With HSE, we obtain for orthorhombic Zn2MgBa [Amm2, no. 38] a density of states within about 0.2 eV of the Fermi level of 0.481 states/eV per atom, a mean Fermi velocity of 6.072 10⁵ m/s, a shear modulus (Hill average) of 12.82 GPa, a Young's modulus (Hill average) of 32.90 GPa, a Poisson's ratio (Hill average) of 0.283 and a longitudinal speed of sound in a polycrystal of 3.136 km/s.
Calculations on orthorhombic GaCu4Sc [Cmmm, no. 65] with GGA-PBEsol yield a lowest optical phonon at the zone centre (negative if imaginary) of 55.07 cm⁻¹, an electron-phonon coupling constant λ of 0.407 and an electrons' mean free path at 300 K of 6.910 nm.
With GGA-PBEsol, we obtain for β-MnNi a net moment of 2.16 μB per atom.
With optB86b-vdW, we obtain for tetragonal ZnMnSe2 [P-4m2, no. 115] (remark: not the ground state) a net moment of 1.25 μB per atom.
Calculations on tetragonal CuNaS [P4/nmm, no. 129] with B3PW91 yield a calculated band gap of 1.95 eV.
Calculations on tetragonal Zn2Au2La [I4/mmm, no. 139] (+1.5% uniaxial strain parallel to [001]) with HSE yield a volume of 21.3 Å³ per atom.
With r2SCAN+rVV10, we obtain for hexagonal chromium(II) sulfide [P63/mmc, no. 194] (remark: not the ground state) a density of states within about 0.2 eV of the Fermi level of 0.439 states/eV per atom, a spin polarisation near the Fermi level of 65.29 % and a largest spin moment on one atom of 3.696 μB. Experimentally, CrS (monoclinic, C2/c) has an ordered moment of 3.4 μB (for Cr, neutron diffraction).
With r²SCAN, we obtain for BaScAl [P4/nmm] (on the lattice of BaScSn) a mean distance to the nearest neighbour of 3.215 Å and a mean distance from the Al site to its 4 nearest neighbours of 2.946 Å.
With r²SCAN, we obtain for monoclinic ZnAg2GeSe2S2 [C2, no. 5] a volume of 23.0 Å³ per atom.
With GW (G0W0@HSE06), we obtain for GaAl3P3As [Pm] a calculated band gap of 2.49 eV.
With B1WC, we obtain for tetragonal WLu2O6 [I-42m, no. 121] a calculated band gap of 5.48 eV.
Calculations on CuSeO3 [P-1] (at 4 GPa) with r2SCAN+D4 (remark: not the ground state) yield a largest spin moment on one atom of 0.674 μB. When CuSeO3 (P21/c) is measured, the ordered moment is 0.73 μB (for Cu, the larger of two copper sites' moments, at 1.5 K, by neutron diffraction, on a powder and a single crystal).
Calculations on rhombohedral Pt2KSe3 [R-3m, no. 166] (in the unit cell of RbPt2Se3) with r²SCAN (remark: doubtful) yield a mean electronic relative permittivity of 8.424 and a long-wavelength refractive index (mean over directions) of 2.902.
Calculations on triclinic Al4SeS3H4 [P1, no. 1] with rVV10 (remark: doubtful: the cell may not be fully relaxed) yield a highest zone-centre vibration of the computed cell of 4277 cm⁻¹.
Calculations on hexagonal AlNbZrC [P-6m2, no. 187] with PET-MAD-S 1.6 (machine-learned potential) yield a bulk modulus of 142 GPa.
With r2SCAN+D3(BJ), we obtain for monoclinic MoBa3O6 [C2/m, no. 12] (ε_biax = -1% in the (010) plane) (remark: without LO-TO splitting) a top optical phonon of 773 cm⁻¹.
With vdW-DF2, we obtain for orthorhombic Zn2SrO3 [Immm, no. 71] (ε_biax = -4.5% in the (001) plane) an energy relative to the unstrained cell of 34.94 meV/atom and a mean in-plane stress, positive in tension of -9.310 GPa.
With DD-r2SCANH, we obtain for cubic ordered Hf0.75Ti0.25O2 [P-43m, no. 215] a calculated band gap of 5.58 eV.
Calculations on monoclinic PtMg2 [C2/c, no. 15] with HSE (remark: without LO-TO splitting) yield a top optical phonon of 372 cm⁻¹.
With LAK, we obtain for SrLaAgIn [F-43m] a volume of 32.5 Å³ per atom.
With HSE, we obtain for trigonal CrW2Si2C5 [P3m1, no. 156] (in the unit cell of W2HfSi2C5) a calculated band gap of 0.00 eV.
Calculations on tetragonal ordered Cs0.5Rb0.5Cl [P4/mmm, no. 123] with r²SCAN (remark: without LO-TO splitting) yield a top optical phonon of 155 cm⁻¹.
With GGA-PBEsol, we obtain for rhombohedral AgBa2NaBr6 [R3, no. 146] a mean electronic relative permittivity of 3.485, a long-wavelength refractive index (mean over directions) of 1.867 and a birefringence (extraordinary less ordinary index) of -0.024.
With GGA-PBEsol, we obtain for MgCd2SeSTe [Cm] a highest zone-centre vibration of the computed cell of 330.3 cm⁻¹ and an energy of mixing from MgCd2S2Te and MgCd2Se2Te in the Imm2 structure of 1.161 meV/atom.